Simulation summary

[DFT-LDA] Ba2BiTaO6 [C2/m, monoclinic], -3% [010] uniaxial strain: calculated Eg = 2.19 eV [measured: Ba2BiTaO6 (R-3): band gap 3.2 eV (film, 40 nm, optical absorption)]
[DFT (PBEsol)] Ba2InBi5 [I4mm, tetragonal], -3.6% [110] uniaxial strain: lattice parameter a = 7.013 Å, cell parameter along the c axis = 10.47 Å, density = 9.261 g/cm3, average nearest-neighbor distance ⟨dNN⟩ = 3.366 Å, shortest center-to-vertex distance in the Ba coordination polyhedron = 3.507 Å, distance from Ba to its farthest first-shell neighbor = 3.667 Å
[PET-OMat-S (machine-learned potential)] YRhC [P4_2/mmc, tetragonal]: C44 = 38.04 GPa, Poisson's ratio (Voigt–Reuss–Hill average) = 0.321, polycrystalline longitudinal elastic wave velocity vl = 5.515 km s⁻¹, shear sound speed (polycrystalline) = 2.831 km s⁻¹, Debye characteristic temperature from elastic data = 370.1 K
[DFT (PBEsol)] Y2CoNi4Si3 [P-4m2, tetragonal]: V/N = 14.4 A^3/atom
[DFT (PBEsol)] MgO: Hill-averaged shear modulus GH = 125.4 GPa, polycrystalline Young's modulus (Hill) = 297.5 GPa, C11 = 293.4 GPa, C12 = 90.35 GPa, C44 = 144.4 GPa [measured: shear modulus 131 GPa, Young's modulus 303.4 GPa (ceramic), C11 289.2 GPa (single crystal, 298 K), C12 95.36 GPa, C44 154.6 GPa (rock-salt, single crystal, 293 K)]
[PET-OMat-S (machine-learned potential)] HfRh5Ni2 [I4/mmm, tetragonal]: C44 = 139.6 GPa, Poisson's ratio (Voigt–Reuss–Hill average) = 0.298, polycrystalline longitudinal elastic wave velocity vl = 5.332 km s⁻¹, shear sound speed (polycrystalline) = 2.861 km s⁻¹, Debye characteristic temperature from elastic data = 395.0 K
[r2SCAN meta-GGA] CaAuF5 [P-1, triclinic]: lowest Γ-point phonon frequency excluding acoustic modes (imaginary reported as negative) = 62.12 cm-1, relative permittivity εr (electronic contribution, averaged over directions) = 2.268, direction-averaged n(0) = 1.506
[BEEF-vdW] Pb2OSe [P4/nmm]: V/N = 26.2 A^3/atom
[vdW-DF3-opt2] MgZnS2 [P-4m2], +0.75% biaxial strain in the (001) plane (remark: without LO-TO splitting): highest optical phonon frequency at Γ = 350 cm-1
[PET-OMat-S (machine-learned potential)] CaFeCoC2 [I-4m2]: V/N = 11.7 A^3/atom
[r2SCAN meta-GGA] Ti3Mo5 [P4/mmm, tetragonal], -2.4% biaxial strain parallel to (110): lattice strain Δd/d0 of the (110) planes = 2.994 %
[PET-OMAD-S (machine-learned potential)] Cd4Hg3Se3Te4 [R3m, rhombohedral]: bulk modulus K = 45 GPa